First-principles data

crystal; symmetry; system; theory; remark; B0 [GPa]; measured
Pb3S2Se; P-3m1; -; DFT-r2SCAN; -; 56; -
Mo₆PtAl; P4̄m2, no. 115; -; SevenNet-0 (machine-learned potential); -; 251; -
B2 CsI; -; -; DFT-r2SCAN; -; 12; bulk modulus = 12.8 GPa (CsCl structure, 298 K, adiabatic)
B2 AgMg; -; -; PET-OMat-S (machine-learned potential); -; 62; bulk modulus = 66.2 GPa (single crystal, 250 K, adiabatic)
TaAs; I4₁md, no. 109; -; optB88-vdW; -; 170; -
simple cubic Ge; -; -; DFT-PBEsol; -; 80; Ge (diamond, Fd-3m): bulk modulus = 77.2 GPa (298 K)
antifluorite Mg2Sn; Fm-3m; on the lattice of Mg2Pb; AM05; -; 35; unstrained Mg2Sn (Fm-3m): bulk modulus = 41 GPa
NiMn3Te4; C2/m; -; MACE-MPA-0 (machine-learned potential); -; 40; -
TiMo₂SnS₈; C2/m, no. 12; -; MACE-MPA-0 (machine-learned potential); -; 45; -
Cu3Au-type Pt₃Zn; -; -; MACE-MPA-0 (machine-learned potential); -; 201; -
ordered In₀.₅Ga₀.₂₅Al₀.₂₅P; P3m1, no. 156; with the lattice vectors of In₂GaAlAs₄; DFT-PBE; -; 37; -
ordered ZnS₀.₅Se₀.₅; P3m1, no. 156; -; MACE-MPA-0 (machine-learned potential); -; 63; -
STAS (Sr₃Al₃Si₂TaO₁₄); -; -; DFT-PBEsol; -; 103; -
ordered In₀.₅Ga₀.₅As₀.₇₅Sb₀.₂₅; R3m, no. 160; -; SevenNet-l3i5 (machine-learned potential); -; 47; -
CuRu₂P₂I₂; F4̄3m, no. 216; -; MACE-MPA-0 (machine-learned potential); -; 56; -
IrPdSi₂; Pmm2, no. 25; -; DFT-PBEsol; -; 215; -
HfTa₃O₈; Immm, no. 71; -; SevenNet-l3i5 (machine-learned potential); -; 246; -
ScIn₂AlO₆; Cm, no. 8; -; MACE-MPA-0 (machine-learned potential); doubtful: it relaxed to a cell whose proportions differ from the given one's by over 8%; 77; -
Co; Fm3̄m, no. 225; -; revPBE; -; 186; bulk modulus = 182 GPa (300 K)
ZrTaGe₂Si₂; C2, no. 5; -; MACE-MPA-0 (machine-learned potential); -; 171; -
ordered Hf₀.₅Ti₀.₅S₂; P3̄m1, no. 164; -; PET-OMat-S+D3(BJ) (machine-learned potential); -; 42; -
BaCd₂Sb₂; P3̄m1, no. 164; -; DFT-r2SCAN; -; 41; -
Cd7HgTe8; Cm; -; Stillinger-Weber (force field); -; 43; -
HgCdSeTe; P4/mmm; -; DFT (LDA); -; 70; -
Ag3Cu3Pb2; Pmm2; -; PET-OMat-S (machine-learned potential); -; 57; -
Cd₂ZnS₂Se; P3m1, no. 156; -; DFT-PBE; -; 53; -
ordered Hg₀.₅Zn₀.₅S₀.₅Te₀.₅; R3m, no. 160; -; PET-MAD-S 1.6 (machine-learned potential); -; 50; -
Li₂O; Pn3̄m, no. 224; -; PET-OMAD-S (machine-learned potential); doubtful: the cell is unstable against strain in DFT; 51; Li2O (Fm-3m): bulk modulus = 89 GPa (room temperature or extrapolated to static limit)
HfOS; P2₁3, no. 198; -; MACE-MPA-0 (machine-learned potential); -; 136; -
ScInYGaN4; P2/m; -; PET-OMat-S (machine-learned potential); -; 159; -
Ti₂PtNiSi₄; Pm, no. 6; -; PET-OMat-S (machine-learned potential); -; 135; -
GeSSe; Pc, no. 7; -; SevenNet-0 (machine-learned potential); doubtful: it relaxed to a cell whose proportions differ from the given one's by over 8%; 16; -